Calculated properties

According to rev-vdW-DF2, a Cd-on-Sb substitution ($\mathrm{Cd_{Sb}}$) (site 1 of 3) in SbTe (P-3m1) (1-in-18 replacement) has an a-axis length of 4.318 Å, a unit-cell parameter c of 23.75 Å, a ⟨d⟩ from the doped site to its 6 NNs of 3.072 Å and a volumetric strain based on volume per atom of -0.705 %.
At the r2SCAN meta-GGA level, a Ga-on-Al substitution ($\mathrm{Ga_{Al}}$) in Ag$_5$Al$_2$ (P-1) (1-in-8 replacement) shows an a-axis length of 4.948 Å, a b of 6.842 Å, a unit-cell parameter c of 7.404 Å, a ⟨d⟩ from the doped site to its 12 NNs of 2.867 Å and a volumetric strain based on volume per atom of 0.183 %.
At the r2SCAN meta-GGA level, a Zn-on-Cu substitution ($\mathrm{Zn_{Cu}}$) in BaNiCu$_2$ (R-3m) (1-in-16 replacement) shows an a-axis length of 4.183 Å, a unit-cell parameter c of 16.39 Å, a ⟨d⟩ from the doped site to its 6 NNs of 2.479 Å and a volumetric strain based on volume per atom of 0.605 %.
At the DFT (PBEsol) level, a Ta-on-Y substitution ($\mathrm{Ta_{Y}}$) (11-fold site) in Y$_6$NiSb$_2$ (P-62m) (1-in-18 replacement) shows an a-axis length of 8.159 Å, a unit-cell parameter c of 3.941 Å, a ⟨d⟩ from the doped site to its 11 NNs of 3.291 Å and a volumetric strain based on volume per atom of -2.572 %.
According to r2SCAN meta-GGA, TaNbC$_2$ (P4/nmm) has an a-axis length of 3.165 Å and a unit-cell parameter c of 8.926 Å.
According to DFT (PBEsol), Ag$_2$In$_2$Sn (P4/mbm) has an a-axis length of 8.131 Å, a unit-cell parameter c of 3.290 Å, a mass density of 8.613 g/cm3, an average nearest-neighbor distance ⟨d$_{NN}$⟩ of 2.920 Å and a closest atom–atom distance of 2.840 Å.
According to r2SCAN meta-GGA, GeSe$_2$ (germanium diselenide) (Fdd2) has an a-axis length of 8.411 Å, a b of 8.420 Å, a unit-cell parameter c of 9.540 Å, a mass density of 4.534 g/cm3, an average nearest-neighbor distance ⟨d$_{NN}$⟩ of 2.372 Å and an average bond length from Ge to its 4 closest atoms of 2.372 Å. Experimentally, GeSe2 (orthorhombic) has a density of 4.345 g/cm³.
At the r2SCAN meta-GGA level, In$_4$Ga$_4$P$_7$As (Cm) shows an a-axis length of 13.42 Å, a b of 4.036 Å and a unit-cell parameter c of 13.97 Å.
At the r2SCAN meta-GGA level, Cd$_4$Se$_3$Te (Amm2) shows an a-axis length of 4.416 Å, a b of 8.829 Å and a unit-cell parameter c of 12.47 Å.
According to r2SCAN meta-GGA, a Ni-on-vanadium substitution ($\mathrm{Ni_{V}}$) in tetragonal VIr (1-in-16 replacement) has an a-axis length of 2.735 Å, a unit-cell parameter c of 3.631 Å, a ⟨d⟩ from the doped site to its 12 NNs of 2.644 Å and a volumetric strain based on volume per atom of -0.475 %.
At the r2SCAN+D3(BJ) level, a Br-on-O substitution ($\mathrm{Br_{O}}$) in CdI2-type nickel dioxide (16.7% Br-doped) shows an a-axis length of 2.854 Å, a unit-cell parameter c of 5.168 Å, a ⟨d⟩ from the doped site to its 3 NNs of 2.430 Å and a volumetric strain based on volume per atom of 25.17 %.
At the HSE06 hybrid DFT level, UPb2TeO8 (P21/c) shows an a-axis length of 5.798 Å, a b of 7.839 Å, a unit-cell parameter c of 7.970 Å, a mass density of 8.324 g/cm3, an average nearest-neighbor distance ⟨d$_{NN}$⟩ of 1.967 Å and a cell angle beta (conventional cell) of 90.02 degrees. Experiment gives it a = 5.742, b = 7.789, c = 7.928 Å (296 K, X-ray diffraction, on the paper's own axes).
At the r2SCAN meta-GGA level, a vanadium-on-Pt substitution (next to 3 Se and 3 Te) in a sheet of Pt$_3$Se$_4$Te$_2$ (1-in-9 replacement) shows an a-axis length of 3.782 Å, a b of 19.60 Å, a distance between the outermost atomic planes of 2.928 Å, a ⟨d⟩ from the doped site to its 6 NNs of 2.647 Å and a ΔA$_{atom}$/A$_{atom}$ of -1.173 %.
According to r2SCAN meta-GGA, a Ca-on-Sr substitution ($\mathrm{Ca_{Sr}}$) (14-fold site) in Sr$_5$Bi$_2$O$_2$ (P4/mmm) (1-in-20 replacement) has an a-axis length of 5.083 Å, a unit-cell parameter c of 10.01 Å, a ⟨d⟩ from the doped site to its 2 NNs of 2.269 Å and a volumetric strain based on volume per atom of -0.758 %.
According to HSE06 hybrid DFT, Sb substituting for P (site 2 of 2) in CaP (P-62m) (1 in 36) has an a-axis length of 7.667 Å, a unit-cell parameter c of 5.731 Å, a mean dopant–nearest-neighbour distance of 2.579 Å and a volumetric strain based on volume per atom of 0.952 %.
According to r2SCAN meta-GGA, a Cd-on-Li substitution ($\mathrm{Cd_{Li}}$) in antifluorite lithia (6.25% Cd-doped) has an a-axis length of 4.757 Å, a ⟨d⟩ from the doped site to its 4 NNs of 2.253 Å and a volumetric strain based on volume per atom of 12.56 %.
According to r2SCAN meta-GGA, YNiGa (Pnma) has an a-axis length of 6.913 Å, a b of 4.294 Å, a unit-cell parameter c of 7.205 Å, a mass density of 6.749 g/cm3, an average nearest-neighbor distance ⟨d$_{NN}$⟩ of 2.602 Å and a closest atom–atom distance of 2.481 Å.
According to DFT (PBEsol), an Au-on-Hg substitution ($\mathrm{Au_{Hg}}$) in CsHg$_2$InSe$_4$ (I222) (1-in-8 replacement) has an a-axis length of 6.826 Å, a b of 8.373 Å, a unit-cell parameter c of 9.145 Å, a ⟨d⟩ from the doped site to its 2 NNs of 2.401 Å and a volumetric strain based on volume per atom of -0.824 %.
According to HSE06 hybrid DFT, K$_2$SnSe$_3$ (P-1) has an a-axis length of 6.977 Å, a b of 7.738 Å and a unit-cell parameter c of 8.779 Å.
At the r2SCAN meta-GGA level, Se substituting for B (site 4 of 4) in W3CrB4 (P1) (1 in 16) shows an a-axis length of 3.112 Å, a b of 3.136 Å, a unit-cell parameter c of 8.652 Å, a ⟨d⟩ from the doped site to its 2 NNs of 2.177 Å and a volumetric strain based on volume per atom of 3.502 %.
At the r2SCAN meta-GGA level, an In-on-Ge substitution ($\mathrm{In_{Ge}}$) (site 3 of 3) in PbGe$_4$O$_9$ (lead tetragermanate) (C2) (1-in-8 replacement) shows an a-axis length of 7.222 Å, a b of 11.23 Å, a unit-cell parameter c of 4.792 Å, a ⟨d⟩ from the doped site to its 4 NNs of 2.089 Å and a volumetric strain based on volume per atom of -0.596 %.
At the r2SCAN meta-GGA level, an In-on-Ir substitution ($\mathrm{In_{Ir}}$) in Fe$_7$Ir (P4/mmm) (1-in-4 replacement) shows an a-axis length of 4.119 Å, a unit-cell parameter c of 5.811 Å, a ⟨d⟩ from the doped site to its 8 NNs of 2.589 Å and a volumetric strain based on volume per atom of 0.965 %.
At the r2SCAN meta-GGA level, a Te-on-Cd substitution ($\mathrm{Te_{Cd}}$) in B1 cadmium(II) oxide (25% Te-doped) shows an a-axis length of 4.881 Å, a ⟨d⟩ from the doped site to its 6 NNs of 2.441 Å and a volumetric strain based on volume per atom of 10.29 %.
At the r2SCAN meta-GGA level, Pd$_8$AuIn$_2$ (Immm) shows an a-axis length of 4.240 Å, a b of 7.085 Å, a unit-cell parameter c of 12.13 Å, a mass density of 11.65 g/cm3, an average nearest-neighbor distance ⟨d$_{NN}$⟩ of 2.714 Å and a closest atom–atom distance of 2.682 Å.
According to r2SCAN meta-GGA, orthorhombic Pt$_3$Si has an a-axis length of 5.654 Å, a b of 7.569 Å, a unit-cell parameter c of 5.550 Å, a mass density of 17.15 g/cm3, an average nearest-neighbor distance ⟨d$_{NN}$⟩ of 2.367 Å and a closest atom–atom distance of 2.352 Å. In experiments on it, the density is 17.19 g/cm³ (β, CFe3 type).
At the r2SCAN meta-GGA level, CoTiRhSe$_4$ (Cm) shows an a-axis length of 13.23 Å, a b of 3.647 Å, a unit-cell parameter c of 6.090 Å, a mass density of 6.668 g/cm3, an average nearest-neighbor distance ⟨d$_{NN}$⟩ of 2.462 Å and a cell angle beta (conventional cell) of 117.1 degrees.
At the r2SCAN meta-GGA level, BaAg2Sb2 (P4/nmm) shows an a-axis length of 4.818 Å, a unit-cell parameter c of 11.76 Å, a mass density of 7.258 g/cm3, an average nearest-neighbor distance ⟨d$_{NN}$⟩ of 2.972 Å and a closest atom–atom distance of 2.738 Å.
According to r2SCAN meta-GGA, a Cu-on-Pd substitution ($\mathrm{Cu_{Pd}}$) in W$_2$Ir$_9$Pd (P4/mmm) (1-in-4 replacement) has an a-axis length of 3.869 Å, a unit-cell parameter c of 11.55 Å, a ⟨d⟩ from the doped site to its 12 NNs of 2.748 Å and a volumetric strain based on volume per atom of -0.340 %.
At the r2SCAN meta-GGA level, a Ni-on-Pd substitution ($\mathrm{Ni_{Pd}}$) (site 1 of 2) in D022 Pd$_3$In (1-in-24 replacement) shows an a-axis length of 4.119 Å, a unit-cell parameter c of 7.478 Å, a ⟨d⟩ from the doped site to its 12 NNs of 2.784 Å and a volumetric strain based on volume per atom of -0.777 %.
At the r2SCAN meta-GGA level, a Cr-on-vanadium substitution ($\mathrm{Cr_{V}}$) in VPt$_9$Pd$_2$ (P4/mmm) (1-in-4 replacement) shows an a-axis length of 3.908 Å and a unit-cell parameter c of 11.79 Å.
At the r2SCAN meta-GGA level, Mg$_2$LaAg (F-43m) shows an a-axis length of 7.323 Å.
According to HSE06 hybrid DFT, an As-on-N substitution ($\mathrm{As_{N}}$) in LaCN$_2$F (Cmcm) (1-in-20 replacement) has an a-axis length of 3.850 Å, a b of 9.124 Å, a unit-cell parameter c of 7.962 Å, a mean dopant–nearest-neighbour distance of 1.742 Å and a volumetric strain based on volume per atom of 5.492 %.